PET-MAD-S 1.6 (machine-learned potential) gives Ag5AuSn4Sb4 [P-1, no. 2] a G_VRH of 15.47 GPa, a Hill-averaged Young's modulus of 42.74 GPa, a highest phonon frequency at q = 0 for the cell used in the calculation of 161.3 1/cm, a Poisson's ratio νH in the Hill approximation of 0.381, a polycrystalline longitudinal sound velocity of 3.111 km s⁻¹ and a transverse wave speed cT in a polycrystalline solid of 1.362 km s⁻¹. r2SCAN+SOC gives a Cu dopant on a Rh site in NbRh [P4/mmm, no. 123] (1 in 16) a mean density of states in a window of roughly ±0.4 eV centred on EF of 0.825 states/eV per atom. DFT-PBEsol gives TaFePt2 [I4/mmm] a mean density of states in a window of roughly ±0.4 eV centred on EF of 0.606 states/eV per atom, a spin polarization near EF of -44.45 % and a maximum atom-resolved spin moment of 2.308 Bohr magnetons. SOGGA predicts that kagome-staircase nickel orthovanadate has a maximum atom-resolved spin moment of 1.494 Bohr magnetons. Experimentally, it has an ordered moment of 2.4 μB (single crystal, for Ni, 0.1 K, single-crystal neutron diffraction). HSE06@PBE gives the (010) facet of Al2PN [Cm, no. 8] (10.4 Å film) a computed Eg of 3.3 eV. DFT-r2SCAN gives a neutral vacant Sn site in Sn2Si5CGe6 [P1, no. 1] (42-atom cell, from the pure elements) (remark: doubtful) a defect formation enthalpy ΔHf of 3.1 eV. PET-OMat-S (machine-learned potential) gives the (100) facet of Ta8Nb3 [C2/m, no. 12] (7.7 Å film) a specific surface energy of 2.5 J/m². PET-MAD-S 1.6 (machine-learned potential) gives neutral antisite Si on the Ga sublattice (4-fold site) in Ba5Ga5Si [P-6m2, no. 187] (33-atom cell, from the pure elements) a defect formation enthalpy ΔHf of 0.2 eV. PET-OMat-S (machine-learned potential) predicts that the (001) facet of Hf5C4N [I4/m, no. 87] (4.6 Å film) has a specific surface energy of 1.7 J/m². PBEsol+SOC gives a film, in (0001) orientation, of CoNi2 (about 12 Å thick ({111} on the underlying cubic axes), with Fe for the outermost Ni) an electron work function of 5.3 eV. SCAN+rVV10 predicts that the (001) facet of NbPt2Pd6 [C2/m, no. 12] (17.7 Å film) (remark: doubtful: it includes the strain energy of another functional's geometry) has a specific surface energy of 1.9 J/m². DFT-PBEsol gives Mg3CdAsSe2I [P1] an electron effective mass m* of 0.15 mₑ. optPBE-vdW predicts that the (101) facet of HfZr4C4 [I4/m, no. 87] (11.8 Å film) has a mean density of states in a window of roughly ±0.2 eV centred on EF of 0.415 states/eV per atom. DFT-PBEsol predicts that a film, in (100) orientation, of YIr2P2 (about 8 Å thick (on the ordered crystal's own axes), with Co for the outermost Ir) has an electron work function of 4.2 eV. DFT-PBEsol gives IrCo3Si2 [Pmc2_1, no. 26] a magnetization M of 0.2 Bohr magnetons per atom. PET-OMat-S (machine-learned potential) predicts that a Cd dopant on a Se site (site 2 of 2) in 2H ε-gallium monoselenide (1 in 16) (remark: doubtful: it includes the strain energy of another functional's geometry) has a substitution energy of 2.9 eV. DFT-HSE06 predicts that the (110) surface of ScZrZn2 [Fm-3m] (9.3 Å film) has an electron work function of 4.0 eV. PBEsol+SOC predicts that the (001) facet of MgHfSb [P4/nmm, no. 129] (14.7 Å film) has an electron work function of 3.8 eV. optB88-vdW gives the (100) facet of Zr4NiGa [I422, no. 97] (10.0 Å film) a mean density of states in a window of roughly ±0.2 eV centred on EF of 1.298 states/eV per atom. r2SCAN+D3(BJ) predicts that diindium trisulfide (In2S3) [Cm, no. 8] has an orientationally averaged effective hole mass (harmonic average) of 0.806 mₑ. DFT-r2SCAN gives a film, in (110) orientation, of TiTaMn (about 11 Å thick) a mean density of states in a window of roughly ±0.2 eV centred on EF of 0.751 states/eV per atom. DFT-PBEsol predicts that P substituting for Cu in 2H-CuAlO2 [P63/mmc] (1 in 8) has a substitution energy of 0.8 eV. DFT-r2SCAN predicts that Mg3TiRh4 [P4/mmm, no. 123] has a lattice constant a of 4.342 Å and a cell length c of 6.192 Å. mBEEF gives the (100) facet of B5N4P [I-4, no. 82] (9.0 Å film) an IP of 5.5 eV.